crystal; symmetry; case; theory; remark; result; lab value
palladium platinum germanide (Pd₅PtGe₃); Amm2, No. 38; (010) face, thickness t = 11.5 Å; PBEsol; -; "mean distance to the nearest neighbour 2.474 Å; distance between the film's outermost nuclei 9.840 Å; shortest distance between two atoms 2.403 Å"; -
potassium titanium fluoride (K₂TiF₆); P3̄m1, No. 164; -; LDA; doubtful: it includes the strain energy of another functional's geometry; energy of formation -3.5 eV per atom; -
Hf₂N₂ClBr; R3m, No. 160; 2D sheet, layer number N = 1; LDA; -; cleavage energy 0.2 J/m²; -
indium gallium arsenide (In₂GaAs₃); I4̄m2, No. 119; (100) face, thickness t = 6.3 Å; PBEsol; -; ionization potential 4.9 eV; -
tin oxide (SnO₂); Cmmm, No. 65; Bi atom occupying a Sn lattice site (site 2 of 2), biaxial ε∥ = +1% on (110), doping level 1/8; LDA; doubtful: it includes the strain energy of another functional's geometry; substitution energy 2.6 eV; -
SiGeN2O; P21; -; LDA; doubtful: it includes the strain energy of another functional's geometry; energy of formation -1.4 eV per atom; -
WSSe; P3m1, No. 156; 2D sheet, layer number N = 1; PBE; -; theoretical band gap 1.7 eV; WSSe (P3m1): optical gap = 1.9 eV (film, 1 layer, 0 K, photoluminescence)
CdZn₂S₂Se (100) surface; Imm2, No. 44; thickness t = 6.0 Å; revPBE; -; ionization potential 5.6 eV; -
tantalum molybdenum sulfide (TaMoS₄); Cm, No. 8; -; PBE+D3(BJ); -; "lattice constant a 11.91 Å; lattice constant b 3.234 Å; lattice constant c 5.611 Å; density 6.306 g/cm³; mean distance to the nearest neighbour 2.421 Å; β of the conventional cell 99.07 °"; -
WN; -; (11-20) film, about 7 Å thick, with Ta for the outermost W; vdW-DF-cx; -; work function 4.1 eV; -
fcc Fe (110) surface; -; thickness t = 7.4 Å; EAM (force field); -; surface energy 2.4 J/m²; Fe (γ, Fm-3m): mean surface energy = 2.1 J/m² (polycrystal)
Ga₂AlAsSb₂ (112̄0) surface; P3m1, No. 156; thickness t = 8.6 Å; revPBE; -; electron affinity 3.6 eV; -
Hf₂ZrCN₂ (110) surface; I4mm, No. 107; thickness t = 6.8 Å; PBEsol; -; "mean distance to the nearest neighbour 2.211 Å; distance between the film's outermost nuclei 4.659 Å; shortest distance between two atoms 2.128 Å"; -
SbPbAsO₆ (112̄0) surface; P312, No. 149; thickness t = 5.2 Å; HSE06@PBE; -; ionization potential 7.9 eV; -
NiZnAl₂ intermetallic; P2₁/m, No. 11; -; PBE; without LO-TO splitting; top optical phonon 324 cm⁻¹; -
SiSeS; -; sheet; HSE06; -; electron affinity 2.9 eV; -
Mg₂STe; Cm, No. 8; Bi atom occupying a Te lattice site (site 1 of 2), 12.5% Bi-doped; HSE03; -; "theoretical widest gap near the Fermi level 1.234 eV; theoretical gap between filled and empty levels 0.000 eV"; -
tetragonal Fe2B; I4/mcm; -; optB86b-vdW; -; theoretical band gap 0.0 eV; band gap = 0 eV (a metal, no gap)
PtAgCu₃ intermetallic; R3m, No. 160; -; EAM (force field); -; lowest optical phonon at the zone centre (negative if imaginary) 46.23 cm⁻¹; -
Al₃NPAs (112̄0) surface; P3m1, No. 156; thickness t = 7.3 Å; HSEsol; -; ionization potential 5.8 eV; -
strontium manganese tin oxide (Sr₂MnSnO₆); P3̄m1, No. 164; -; HSE06; -; net moment 0.3 μB per atom; -
Li₂CN₂; I4/mmm, No. 139; S atom occupying a N lattice site, substituted fraction x = 1/18; HSE06; -; "theoretical widest gap near the Fermi level 4.615 eV; theoretical gap between filled and empty levels 0.000 eV; net spin moment of the cell 0.995 μB; largest spin moment on one atom 0.285 μB"; -
cobalt nickel silicide (CoNiSi₄); Pmmn, No. 59; -; PBE; -; energy of formation -0.4 eV per atom; -
ZrTi2N3; P-3m1; neutral B interstitial, 24-atom cell; rSCAN; -; density of states within about 0.4 eV of the Fermi level 0.360 states/eV per atom; -